First-principles data

* monoclinic niobium oxydichloride (NbOCl2) [No. 5]: r²SCAN+rVV10 net moment 0.0 μB/atom
* cubic CuBeP [No. 216]: LAK energy of formation -0.1 eV/atom
* rhombohedral PbBi2Po2S2 [No. 166]: optB86b-vdW energy of formation -0.3 eV/atom
* zincblende boron nitride: HSE volume 6 Å³/atom; vs observed: volume 5.91 Å³/atom (diffraction)
* cubic SbTe [No. 225]: r²SCAN+rVV10 energy of formation 0.0 eV/atom
* trigonal BaCdSbH [No. 156]: r²SCAN volume 26 Å³/atom
* Chevrel phase CdMo6Se8: r²SCAN net moment 0.0 μB/atom
* AuTl2As [Cmcm]: r²SCAN density 10.15 g/cm³, energy above competing phases 20 meV/atom, states at Fermi level 0.18 per eV per atom
* cubic PtSnS [No. 198]: r²SCAN+rVV10 volume 19 Å³/atom
* tetragonal Hf2Au2GaAl [No. 115]: HSE06, of the electrons alone, at long wavelengths birefringence 0.009, refractive index 4.150
* NiAl3Ge [R-3m]: r²SCAN net moment 0.0 μB/atom
* trigonal LiScCdP2 [No. 156]: r²SCAN electronic permittivity 13.06
* monoclinic Li4CaSn4Te7 [No. 11]: r²SCAN density 5.11 g/cm³, energy above competing phases 32 meV/atom, cohesive energy 3.12 eV/atom
* RbNb4O5F [P4/mmm]: r²SCAN density 6.26 g/cm³, energy above competing phases -27 meV/atom, cohesive energy 6.32 eV/atom, states at Fermi level 0.18 per eV per atom
* cubic PdAg3 [No. 221]: anisotropic Eliashberg theory in PBEsol superconducting temperature by anisotropic Eliashberg theory 0.0 K
* FeSi-type PtAl: GGA-PBEsol net moment 0.0 μB/atom
* orthorhombic NaLi2AsS4 [No. 33], temperature: 300: Boltzmann equation in r²SCAN mean width of the phonons, as a share of their frequency, at 300 K by the Boltzmann equation in r2SCAN 14.6 %
* tetragonal KSrBi2O6 [No. 121]: GGA-PBEsol net moment 0.0 μB/atom
* tetragonal MgZnSi2As4 [No. 82]: mBJ theoretical excess of the least direct gap over the band gap in mBJ 0.00 eV
* orthorhombic BaMgTe2 [No. 26]: r²SCAN+rVV10 net moment 0.0 μB/atom
* NaLiW2N2F8 [P-4m2]: GGA-PBE theoretical least direct gap 2.36 eV
* K2NaBi [Fm-3m]: r²SCAN+rVV10 net moment 0.0 μB/atom
* MgPtSi [F-43m], wavelength: 633, thickness: 10: GGA-PBEsol yellowness b* 40, chroma C* 40, share of sunlight that a flat surface absorbs 24 %, transmittance of daylight through a film 10 nm thick 62 %, width of the hyperbolic range of photon energy 0.00 eV, contrast of the reflectance between polarisations at 633 nm 0 points
* Ba2MgB2S6 [R-3m]: HSE electronic permittivity 4.62, lowest optical vibration at Γ -42 cm⁻¹, highest vibration at Γ, with the longitudinal shift 904 cm⁻¹